Computed values

zincblende GaAs / HSEsol (remark: without LO-TO splitting) / highest optical phonon frequency at Γ 275 cm⁻¹; vs measured: highest zone-centre phonon = 269 cm⁻¹ (far-infrared ellipsometry)
LiBa4IrW2O12 (P4/mmm) / r2SCAN+U (remark: without LO-TO splitting) / highest optical phonon frequency at Γ 807 cm⁻¹
rhombohedral LiAl<sub>3</sub>O<sub>4</sub>(OH)<sub>2</sub> (R3m) / DFT-r2SCAN (remark: without LO-TO splitting) / highest optical phonon frequency at Γ 2111 cm⁻¹
ZnBe4(CN2)5 (C2) / r2SCANh (remark: without LO-TO splitting) / highest optical phonon frequency at Γ 2237 cm⁻¹